{"formula": "Ba₂FeWO₆ double perovskite", "sg": "Fm3̄m, No. 225", "xc": "r²SCAN", "energy of formation [eV/atom]": -2.66}
{"formula": "NaSbO₃ (sodium metaantimonate)", "sg": "Imma, No. 74", "xc": "r²SCAN", "calculated least direct gap [eV]": 1.73, "measured": "NaSbO3 (ilmenite, R-3): band gap 3.6 eV"}
{"formula": "double perovskite La₂MgGeO₆", "xc": "HSE", "calculated least direct gap [eV]": 6.11}
{"formula": "La₂Cu₂O₅ (lanthanum copper oxide)", "sg": "C2/c, No. 15", "xc": "r²SCAN", "energy of formation [eV/atom]": -2.37}
{"formula": "CuMnTeO6", "sg": "C2", "xc": "r2SCAN+U", "volume [Å³/atom]": 10.7}
{"formula": "K₂FeCl₆ (potassium iron chloride)", "sg": "Fm3̄m, No. 225", "xc": "r2SCAN+U+rVV10", "volume [Å³/atom]": 24.4}
{"formula": "Ba-Cd-Tl compound BaCdTl", "sg": "P6̄2m, No. 189", "xc": "r²SCAN", "energy of formation [eV/atom]": -0.37}
{"formula": "RbVO₃ (rubidium metavanadate)", "sg": "Pbcm, No. 57", "xc": "HSE", "calculated least direct gap [eV]": 4.73, "measured": "band gap 3.1 eV (powder, 295 K, diffuse reflectance)"}
{"formula": "Lu-Mn-Pd compound Lu₂MnPd₂", "sg": "Immm, No. 71", "xc": "r²SCAN", "largest atomic moment [μB]": 4.04, "magnetisation [T]": 0.00, "size of the spin polarisation at Fermi level [%]": 0.0, "lead of parallel spins over the best other order [meV per magnetic atom]": -52.2}
{"formula": "Ta₇V₂O₉ (tantalum vanadium oxide)", "sg": "C2, No. 5", "xc": "GGA-PBE", "energy of formation [eV/atom]": -1.97}
{"formula": "Ca6Zr5TiF36", "sg": "P-3m1", "xc": "PBE0", "net moment [μB/atom]": 0.00}
{"formula": "ordered Rb₀.₅K₀.₅NbO₃", "sg": "Pm, No. 6", "xc": "r2SCANh", "calculated band gap [eV]": 3.64}
{"formula": "BaCN₂ (barium carbodiimide)", "sg": "R3̄m, No. 166", "xc": "GGA-PBE", "net moment [μB/atom]": 0.00}
{"formula": "Re₃Se₂Br₅", "sg": "R3, No. 146", "xc": "HSE", "calculated band gap [eV]": 2.65}
{"formula": "LuTaTc2", "sg": "Fm-3m", "xc": "r²SCAN", "volume [Å³/atom]": 17.0}
{"formula": "CrMoO₄F₄", "sg": "Amm2, No. 38", "xc": "r2SCAN+rVV10", "density [g/cm³]": 3.82, "energy above competing phases [meV/atom]": 64, "cohesive energy [eV/atom]": 4.70}
{"formula": "Mg₂Ni₃GaH₂ (magnesium nickel gallium hydride)", "sg": "P4/mmm, No. 123", "xc": "r²SCAN", "density [g/cm³]": 5.70, "cohesive energy [eV/atom]": 3.34, "states at Fermi level [per eV per atom]": 0.294}
{"formula": "CaAl₂ThO₆ (calcium aluminum thorium oxide)", "sg": "Pmn2₁, No. 31", "xc": "HSE", "calculated least direct gap [eV]": 7.02, "density [g/cm³]": 6.71}
{"formula": "RbOsO₃ (rubidium osmium oxide)", "sg": "R3̄m, No. 166", "xc": "r²SCAN", "magnetisation μ0M in r2SCAN [T]": 0.00}
{"formula": "Ti(SeO₃)₂", "sg": "P2₁/c, No. 14", "xc": "r²SCAN", "energy of formation [eV/atom]": -1.63}
{"formula": "TlF3", "sg": "Im-3", "case": "no spin", "xc": "GGA-PBE", "density [g/cm³]": 5.86, "cohesive energy [eV/atom]": 3.13, "measured": "TlF3 (orthorhombic, Pnma): density 8.65 g/cm³"}
{"formula": "AgAlO₂ (silver aluminium oxide)", "sg": "I4̄2d, No. 122", "xc": "GGA-PBE", "net moment [μB/atom]": 0.00}
{"formula": "Fe-Pt compound Fe₂Pt", "sg": "I4₁/amd, No. 141", "xc": "r²SCAN", "net moment [μB/atom]": 2.12}
{"formula": "Sb₂AsS₂", "sg": "C2/m, No. 12", "xc": "r2SCAN+D4", "volume [Å³/atom]": 24.7, "measured": "volume 24.04 Å³/atom (diffraction)"}